Mn₃Co₄Ge₂ in P3̄m1, no. 164
functional: HISS
remark: doubtful
average volume per atom: 13.6 Å3/atom

EuMg₆In₂ in P4/mmm, no. 123
functional: HSE06 hybrid DFT
calculated bandgap energy: 0.00 eV

HfTi₃N₄ in Pmm2, no. 25
functional: rSCAN
remark: doubtful: it includes the strain energy of another functional's geometry
E_form: -1.88 eV atom⁻¹

LaPtGe₂Al in I4mm, no. 107
functional: HSE06 hybrid DFT
E_form: -0.91 eV atom⁻¹

AgAlSnTe₄ in I4̄, no. 82
functional: r2SCAN meta-GGA
harmonic mean of the directional hole effective masses: 0.270 m_0

BiCuSeO in P4/nmm, -1.5% biaxial strain in the (001) plane
functional: DFT (PBEsol)
ε_⊥ (normal to the (001) plane): 1.910 %

Al₃PAsSb in P3m1, no. 156
functional: DFT-LDA
lowest q = 0 optical phonon frequency ν_opt (minus sign if imaginary): 52.93 cm-1

CuCd₂GaTe₄ in I4̄, no. 82
functional: OFR2
calculated minimum vertical band gap: 0.567 eV

antiferroelectric KCN, +4.5% shear strain between [001] and [100]
functional: DFT (PBEsol)
remark: without LO-TO splitting
top zone-centre optical mode: 2097 cm-1

RuAl₇ in P2/m, no. 10
functional: SCAN
average volume per atom: 15.1 Å3/atom

Ca₅B₃O₉F in Cm, no. 8, at 8 GPa
functional: EV93
mean electronic dielectric constant ε_∞: 2.890
isotropically averaged refractive index n(λ → ∞): 1.700

Co2C in Pnnm
functional: r2SCAN+rVV10
average volume per atom: 8.8 Å3/atom
measured: volume 9.38 Å³/atom (diffraction)